Calculated properties

monoclinic AlInNSb (Cm) / rVV10 / a 17.95 Å / unit-cell parameter b 3.269 Å / c-axis lattice parameter 5.886 Å / ρ 5.430 g/cm^3 / average nearest-neighbour interatomic distance 2.198 Å / β (conventional cell) 100.6 °
Cs2PbSnBr6 (P4/mmm), +2.4% biaxial strain in the (110) plane / PBE / a 5.970 Å / c-axis lattice parameter 12.20 Å / ρ 4.095 g/cm^3 / average nearest-neighbour interatomic distance 3.217 Å / shortest Cs–neighbor distance in the first coordination shell 4.124 Å / largest Cs–ligand distance in the first coordination shell 4.317 Å
orthorhombic NiHfGeSi (Pmn21) / PBEsol / a 3.879 Å / unit-cell parameter b 5.713 Å / c-axis lattice parameter 5.289 Å / ρ 9.575 g/cm^3 / average nearest-neighbour interatomic distance 2.435 Å
tetragonal MoWGe2Si2 (P4mm) / PBE / a 3.283 Å / c-axis lattice parameter 8.081 Å / ρ 9.177 g/cm^3 / average nearest-neighbour interatomic distance 2.642 Å
orthorhombic Zr2Pb4Sb2O13 (Imm2), [100] axis strained uniaxially by -1.2% / r2SCAN / a 7.454 Å / unit-cell parameter b 7.596 Å / c-axis lattice parameter 10.75 Å / ρ 7.983 g/cm^3 / average nearest-neighbour interatomic distance 2.076 Å / shortest O–neighbor distance in the first coordination shell 1.970 Å
orthorhombic Sn2Cu3Ag3 (Pmm2), +0.75% (001) biaxial strain / PBEsol / a 4.524 Å / unit-cell parameter b 5.844 Å / c-axis lattice parameter 4.903 Å / ρ 9.628 g/cm^3 / average nearest-neighbour interatomic distance 2.733 Å / shortest Cu–neighbor distance in the first coordination shell 2.701 Å
monoclinic NiAu14Ca6Ge7 (Pm) / PBE / a 9.499 Å / unit-cell parameter b 4.452 Å / c-axis lattice parameter 13.46 Å / β (conventional cell) 91.20 °
orthorhombic WTaCN (Pmm2), [001] axis strained uniaxially by +1.5% / PBE / a 2.865 Å / unit-cell parameter b 2.941 Å / c-axis lattice parameter 5.175 Å / ρ 14.88 g/cm^3 / average nearest-neighbour interatomic distance 2.210 Å / shortest Ta–neighbor distance in the first coordination shell 2.247 Å
SnCs2I6 double perovskite / PBEsol / a 11.55 Å / ρ 4.941 g/cm^3 / average nearest-neighbour interatomic distance 3.141 Å / shortest I–neighbor distance in the first coordination shell 2.871 Å / largest I–ligand distance in the first coordination shell 2.871 Å; vs lab value: a = 11.642 Å (cubic K2PtCl6 type, 300 K, powder XRD)
AlB2-type TaB2, +1.5% (0001) biaxial strain / PBE / a 3.144 Å / c-axis lattice parameter 3.282 Å / ρ 11.97 g/cm^3 / average nearest-neighbour interatomic distance 2.026 Å / shortest Ta–neighbor distance in the first coordination shell 2.447 Å / largest Ta–ligand distance in the first coordination shell 2.447 Å; vs lab value: unstrained TaB2 (P6/mmm): density 12.58 g/cm³; unstrained TaB2 (hexagonal, P6/mmm): a = 3.078 Å
β-Ta (P42/mnm), -0.5% (001) biaxial strain / PBE / a 10.19 Å / c-axis lattice parameter 5.364 Å / ρ 16.17 g/cm^3 / average nearest-neighbour interatomic distance 2.731 Å / shortest Ta–neighbor distance in the first coordination shell 2.674 Å / largest Ta–ligand distance in the first coordination shell 3.366 Å; vs lab value: unstrained Ta (β, P42/mnm): a = 10.194, c = 5.313 Å, density 16.326 g/cm³
HfNi2Si2 (I4/mmm), +1% uniaxial strain along [001] / PBEsol / a 3.696 Å / c-axis lattice parameter 9.700 Å / ρ 8.822 g/cm^3 / average nearest-neighbour interatomic distance 2.368 Å / shortest Ni–neighbor distance in the first coordination shell 2.246 Å / largest Ni–ligand distance in the first coordination shell 2.246 Å